Calculated properties

When orthorhombic iron disulfide (space group Pnnm) (constrained to the FeSe2 lattice) is calculated with DFT-HSE06, the calculated bandgap is 2.3 eV.
We ran r2SCAN+D3(BJ)-ATM on orthorhombic C6H2Br2N2O (space group P2_12_12_1) (P = 1 GPa) and found that its calculated bandgap is 2.0 eV.
We ran DFT-HSE06 on orthorhombic PbZnTe2 (space group Amm2) and found that its calculated bandgap is 0.0 eV.
We ran HSEsol+SOC on trigonal In3Ag2Co2Sb3 (space group P3m1) (-1.2% [1-100] uniaxial strain) and found that its calculated bandgap is 0.0 eV.
We ran DD-r2SCANH on trigonal C6H10O3 (space group P3_2) (P = 6 GPa) and found that its calculated bandgap is 8.2 eV.
When orthorhombic PtCuPTe2 (space group Cmc2_1) (-2% isotropic strain within the (100) plane) is calculated with DFT-r2SCAN, the calculated bandgap is 0.0 eV.
When Sr2FeNbO6 (cubic double perovskite, Fm-3m) is measured, the band gap is 2.06 eV. We ran PBEsol+DMFT on monoclinic strontium iron niobate (space group C2/m) (remark: not the ground state) and found that its calculated bandgap is 2.3 eV.
When tetragonal WMo2Ni2 (space group I4mm) (uniaxially strained by -2.4% along [001], zero transverse strain) is calculated with WC, the calculated bandgap is 0.0 eV.
Experimentally, LiTaO3 (R3c) has a band gap of 4.7 eV. We ran HSE06@PBE on ferroelectric lithium tantalate (space group R3c) and found that its calculated bandgap is 5.7 eV.
When C5H9NO3S (space group P1) (at 1.5 GPa) is calculated with r2SCAN+rVV10, the calculated bandgap is 4.4 eV.
In experiments on RbZn4As3 (P4/mmm), the band gap is 0.58 eV (polycrystal, Arrhenius fit of intrinsic resistivity above 595 K). We ran DFT-HSE06 on tetragonal RbZn4As3 (space group P4/mmm) and found that its calculated bandgap is 0.7 eV.
When trigonal AcFeO6Br (space group P312) is calculated with DFT-HSE06 (remark: doubtful), the calculated bandgap is 1.1 eV.
We ran DD-r2SCANH on monoclinic C8H10N2O3 (space group Cc) and found that its calculated bandgap is 5.2 eV.
We ran PBE0 on orthorhombic TlCrO2Cl2 (space group Pmm2) (collinear AFM, moments changing sign from one (100) plane to the next) and found that its calculated bandgap is 3.5 eV.
When Cs2CaSnO4 (space group P2/m) is calculated with DD-RSH-CAM, the calculated bandgap is 4.8 eV.
We ran HISS on rhombohedral iron(III) bromide (space group R-3) (P = 0.5 GPa) and found that its calculated bandgap is 3.0 eV.